Benchmark for C4H3NO3 (P21/c)

Volume: calculated: r2SCAN+rVV10 9.46 Å³/atom | expt.: 9.94 Å³/atom (150 K, diffraction)